At the SevenNet-l3i5 (machine-learned potential) level, orthorhombic W2InGaO8 (Imm2) shows a mean atomic volume of 12 Å³/atom.

At the HSE06 level, trigonal ZrTi5O3 (P31m) shows a calculated bandgap of 0.0 eV.

At the LDA level, RbMgAgTe2 (I-4m2) (+1% uniaxial strain along [001], other dimensions held) shows an energy difference ΔE with respect to the unstrained lattice of 0.342 meV per atom and a uniaxial stress σ (positive in tension) of 0.421 GPa.

According to HSE06, monoclinic SrTa2SO5 (Cm) (remark: doubtful) has an electron band mass of 1.78 m_0.

According to evGW0@r2SCAN, calcite calcium carbonate (R-3c) (+2.25% biaxial strain in the (10-10) plane, other dimensions held) has a calculated bandgap of 8.2 eV.

According to mBEEF, rhombohedral CsSnSb (R3m) has an electron band mass of 0.13 m_0.

As measured, InBr3 (C2/m) has a volume of 30.33 Å³/atom (diffraction). According to SCAN+rVV10, monoclinic indium(III) bromide (InBr3) (C2/m) has a mean atomic volume of 31 Å³/atom.

At the PET-OMat-S (machine-learned potential) level, rhombohedral Pt3Cu2 (R-3m) (at 16 GPa) shows a lowest zone-centre optic mode frequency (negative when imaginary) of 50.78 cm⁻¹.

At the GW (G0W0 from PBE) level, tetragonal AlBP2 (P-4m2) shows a calculated bandgap of 1.3 eV.

At the PET-MAD-S 1.6 (machine-learned potential) level, In2AlNP2 (P3m1) shows a lowest zone-centre optic mode frequency (negative when imaginary) of 48.40 cm⁻¹.

According to LDA, rhombohedral HgSnAsSb (R3m) has an electronic density of states near the Fermi level (within about 0.2 eV) of 0.102 states/eV per atom.

According to rVV10, trigonal W4STe7 (P3m1) has an E_form of -0.1 eV/atom.

According to TASK, tetragonal CaZn3O4 (P-4m2) has an electron band mass of 0.34 m_0.

According to WC, tetragonal BaAgGe (P4/nmm) has a mean atomic volume of 27 Å³/atom.

At the PET-MAD-S 1.6 (machine-learned potential) level, orthorhombic MgPb4S5 (Immm) shows a shear modulus (VRH average) of 20.33 GPa, an aggregate Young's modulus Y (VRH) of 54.48 GPa, a ν_VRH of 0.340, a longitudinal sound speed in the polycrystalline material of 3.531 km s⁻¹, an isotropic aggregate VS of 1.740 km s⁻¹ and a Debye characteristic temperature from elastic data of 198.8 K.

Experimentally, Na (Im-3m) has a volume of 37.71 Å³/atom (5 K, diffraction). At the rVV10 level, body-centered cubic sodium shows a mean atomic volume of 35 Å³/atom.

According to HSE06, orthorhombic Co4Ni (Immm) (remark: doubtful: the cell isn't fully relaxed) has a magnetic moment per atom of 1.7 μ_B/atom.

According to PET-OMAD-S (machine-learned potential), trigonal Fe3TiSi2 (P-3m1) has a mean atomic volume of 11 Å³/atom.

At the CHGNet 0.3.0 (machine-learned potential) level, MnPtO3 (R-3) shows a mean atomic volume of 12 Å³/atom.

According to PBEsol, tetragonal CrCo8 (I4/mmm) (remark: doubtful) has an elastic stiffness coefficient c13 of 182.9 GPa, an elastic stiffness coefficient c33 of 327.8 GPa, an elastic stiffness coefficient c44 of 185.6 GPa, a highest spin magnetic moment among all atomic sites of 1.616 Bohr magnetons, a ν_VRH of 0.266 and a longitudinal sound speed in the polycrystalline material of 6.535 km s⁻¹.

At the r2SCAN level, orthorhombic ZrRuAl2 (Cmcm) shows a mean atomic volume of 17 Å³/atom.

At the r2SCAN level, orthorhombic MoRh (Cmmm) shows an electronic density of states near the Fermi level (within about 0.4 eV) of 0.584 states/eV per atom.

At the PET-OMAD-S (machine-learned potential) level, rhombohedral Ca2Pd3Sn2 (R3m) shows an E_form of -0.7 eV/atom.

According to rVV10, trigonal Hg3Ga3Te2SeI3 (P31m) has an E_form of -0.4 eV/atom.

At the PBEsol level, orthorhombic Ca2Pd2Si (Immm) (on the lattice of La2Pd2Si) shows a bulk resistivity at room temperature of 21 μΩ cm.

According to HSEsol, cubic PdZnAs (F-43m) has a mean atomic volume of 17 Å³/atom.

According to HSE06, monoclinic Ca2VAsO7 (Cm) (-0.5% uniaxial strain along [100]) has a calculated smallest valence-to-conduction band gap at the same k-point of 5.380 eV.

At the LDA level, orthorhombic BGaAl3As5 (Imm2) shows an electron band mass of 0.33 m_0.

Measurements on unstrained LiO (P63/mmc) find an optical gap of 3.0 eV (powder, 295 K, UV/Vis diffuse reflectance). At the HISS level, hexagonal LiO (P63/mmc) (+2% biaxial strain in the (11-20) plane) shows a calculated smallest valence-to-conduction band gap at the same k-point of 5.481 eV.

At the LDA level, monoclinic ZrTeS4 (P2/m) (+3.6% shear strain between [100] and [010]) (remark: without LO-TO splitting) shows an ω_max(Γ) of 319 cm⁻¹.

According to GW (G0W0 from PBEsol), 1T-titanium ditelluride (+1% uniaxial strain along [1-100]) has an electronic density of states near the Fermi level (within about 0.2 eV) of 0.350 states/eV per atom and an average vF of 3.993 10⁵ m/s.

According to LDA, rhombohedral CsIBr6 (R-3m) has a mean atomic volume of 33 Å³/atom.